formula & symmetry & theory & result & lab value \\
\hline
YFe₃ & R3̄m, no. 166 & rVV10 & m_spin(Y) 0.27 μB; m_spin(Fe) 2.11 μB & ordered moment 1.77 μB (polycrystal, for Fe, 2 K, mean over Fe sites) \\
Y₂Fe₁₄B & P4₂/mnm, no. 136 & PBEsol & m_spin(Y) 0.16 μB; m_spin(Fe) 2.53 μB; m_spin(B) 0.12 μB & ordered moment 1.95 μB (for Fe, 4c site, neutron diffraction) \\